At the r2SCAN+rVV10 level, the (100) surface of IrO2 (space group P42/mnm) (6.8 Å film) shows a D(E) averaged from about 0.2 eV below to about 0.2 eV above EF of 0.712 states/eV per atom.
At the DFT-PBE level, the tetragonal TiVFe2(1 1 0) surface (space group P4/mmm, tetragonal) (8.1 Å thick) (remark: doubtful) shows a D(E) averaged from about 0.2 eV below to about 0.2 eV above EF of 0.697 states/eV per atom.
At the DFT (LDA) level, the antifluorite K2S(1 1 1) surface (8.3 Å thick) shows a specific surface energy of 0.23 J/m^2.
At the DFT-PBEsol level, the (110) surface of ScTaRu2 (space group Fm-3m) (8.9 Å film) shows an average nearest-neighbor distance of 2.606 Å, a separation of the film's two opposite outermost atomic planes of 7.178 Å and a shortest interatomic contact of 2.553 Å.
At the DFT-PBE level, the (100) surface of WGeSi (space group C2/m) (12.4 Å film) shows a D(E) averaged from about 0.2 eV below to about 0.2 eV above EF of 0.452 states/eV per atom.
At the DFT-PBE level, the orthorhombic CoPtAuCu(1 1 0) surface (space group Pmm2, orthorhombic) (4.4 Å thick) shows a separation of the film's two opposite outermost atomic planes of 2.487 Å.
According to DFT-r2SCAN, Ba3SrH6N2Se12 (space group P-6) has a crystal density of 4.270 g/cm3, an average nearest-neighbor distance of 1.907 Å, a unit-cell parameter a of 8.554 Å, a unit-cell parameter c of 9.091 Å, an average nearest-neighbor distance around Ba (CN = 15) of 3.555 Å and an average nearest-neighbor distance around Sr (CN = 15) of 3.483 Å.
According to TPSS, the scheelite LaNbO4(0 0 1) surface (5.9 Å thick) has an IP of 6.81 eV.
At the revTPSS level, the neutral S_Se defect in cubic ordered CdSe0.75S0.25 (space group P-43m, cubic) (supercell size: 32 atoms, reference: pure elements) (remark: doubtful: it includes the strain energy of another functional's geometry) shows a defect formation enthalpy ΔHf of -0.10 eV.
According to DFT-PBE, monoclinic Y2Lu2S5O (space group C2, monoclinic) has a volume of 22.6 A^3/atom.
At the DFT-r2SCAN level, a two-dimensional structure of Al3In2GaSe6 (remark: doubtful) shows an IP of 5.98 eV.
At the PET-MAD-S 1.6+D3(BJ) (machine-learned potential) level, trigonal ordered In0.5Ga0.5Se (space group P-3m1, trigonal) shows a volume of 26.9 A^3/atom.
At the HSE06@PBE level, the thortveitite-type In2Si2O7(1 1 0) surface (10.4 Å thick) shows an IP of 8.68 eV.
According to DFT-PBEsol, the (100) surface of ZrO2 (space group P42/nmc) (5.4 Å film) has an average nearest-neighbor distance of 2.056 Å, a separation of the film's two opposite outermost atomic planes of 3.810 Å and a shortest interatomic contact of 2.031 Å.
At the DFT (LDA) level, the rhombohedral ordered NaCl0.5Br0.5(11-20) surface (space group R-3m, rhombohedral) (4.0 Å thick) shows a specific surface energy of 0.35 J/m^2.
Measurements on Si3N4 (amorphous) find a band gap of 5.0 eV (298 K). At the DFT (LDA) level, β-Si3N4 shows a theoretical width of the largest electronic gap close to EF of 4.186 eV and a theoretical HOMO-LUMO energy gap ΔEHL of 4.186 eV.
At the PBE+D3(BJ) level, a neutral S vacancy in β-GaS (space group P63/mmc) (under +0.8% of biaxial strain in the (0001) plane, 32-atom cell) shows an average displacement of first-nearest-neighbor atoms away from the defect site of -0.176 Å and a maximum host-atom displacement of 0.179 Å.
According to DFT-PBEsol, the neutral V_Mn defect in tetragonal BaMn2As2 (space group I4/mmm, tetragonal) (25 atoms per supercell) has an average displacement of first-nearest-neighbor atoms away from the defect site of -0.091 Å and a maximum host-atom displacement of 0.113 Å.
According to MACE-MPA-0 (machine-learned potential), rhombohedral Y2ScAlO6 (space group R-3, rhombohedral) has a formation energy of -3.51 eV per atom.
At the DFT-PBE level, Al substituting for Ga (site 3 of 4) in Ga6P5As (space group R3) (1 in 12) shows a unit-cell parameter a of 6.769 Å, a unit-cell parameter c of 19.32 Å, an average nearest-neighbor distance at the 4-coordinate dopant site of 2.390 Å and a relative variation of the volume per atom of 0.064 %.
According to DFT-r2SCAN, rhombohedral InGaO3 (space group R3c, rhombohedral) has a unit-cell parameter a of 5.264 Å and a unit-cell parameter c of 13.82 Å.
At the DFT-PBE level, the (10-10) surface of ZrN (space group P63/mmc) (10.9 Å film) shows a specific surface energy of 2.09 J/m^2.
At the PET-OMat-S (machine-learned potential) level, the trigonal Al3NPAs(11-20) surface (space group P3m1, trigonal) (7.3 Å thick) shows a specific surface energy of 0.33 J/m^2.
According to AM05, the B_C defect (site 2 of 3) in orthorhombic NbTi3C4 (space group Pmmm, orthorhombic) (25% B doping) has a D(E) averaged from about 0.4 eV below to about 0.4 eV above EF of 0.193 states/eV per atom.
At the HSE06@PBE level, a sheet of WMoO6 (space group Pmn21) (1 layer) (remark: doubtful) shows an IP of 9.93 eV.
When bulk BeO (wurtzite, P63mc) is measured, the band gap is 10.6 eV. At the DFT-PBEsol level, the wurtzite BeO(10-10) surface (space group P63mc, hexagonal) (7.0 Å thick) shows a theoretical minimum direct energy gap of 5.691 eV.
According to MACE-MPA-0 (machine-learned potential), a two-dimensional structure of monoclinic GeSb2Se2Te2 (space group Cm, monoclinic) (1 ML) (remark: doubtful: it includes the strain energy of another functional's geometry) has a formation energy of -0.15 eV per atom.
At the r2SCAN+D3(BJ) level, NbWSe4 (space group Cm) shows a volume of 21.1 A^3/atom.
At the DFT-PBEsol level, orthorhombic SrPtIn2 (space group Cmcm, orthorhombic) shows a volume of 23.9 A^3/atom.
According to DFT-r2SCAN, the monoclinic Ge2SiC(0 1 0) surface (space group Cm, monoclinic) (7.9 Å thick) (remark: doubtful: it includes the strain energy of another functional's geometry) has a specific surface energy of 1.11 J/m^2.
At the HSE06@PBE level, monoclinic ordered W0.25Mo0.75O3 (space group Pm, monoclinic) shows a theoretical width of the largest electronic gap close to EF of 3.013 eV and a theoretical HOMO-LUMO energy gap ΔEHL of 3.013 eV.
According to DFT-r2SCAN, tetragonal WMoC (space group I-4m2, tetragonal) (remark: doubtful: it includes the strain energy of another functional's geometry) has a formation energy of -0.05 eV per atom.